Simulation summary

Crystal, Space group, Functional, Volume [Å³ per atom], experiment
rock-salt NbC, Fm-3m, DFT-PBEsol, 11.0, volume 11.16 Å³/atom (diffraction)